Simulation summary

DFT (r2SCAN) run on Hf2FeNiAs2 (I-42d) finished: mean atomic volume = 16.1 A^3/atom
r2SCAN+rVV10 run on Sc3AsSeS (P3m1) finished: mean atomic volume = 19.3 A^3/atom
HSE06+D3 run on arsenolite (As4O6) finished: mean atomic volume = 16.2 A^3/atom [experiment: volume = 16.97 Å³/atom (295 K, diffraction)]
DFT (PBEsol) run on Pd2Cu5Be5 (P4/nmm) finished: mean atomic volume = 10.3 A^3/atom
DFT (r2SCAN) run on MnFeRh2 (P4/mmm) finished: mean atomic volume = 13.8 A^3/atom
r2SCAN+U run on CaMnO3 (Pnma) finished: mean atomic volume = 10.3 A^3/atom
DFT (r2SCAN) run on Sc3TaS7 (R-3) finished: mean atomic volume = 21.6 A^3/atom
hybrid DFT (HSE06) run on MgSn2O5 (P-1) finished: mean atomic volume = 11.8 A^3/atom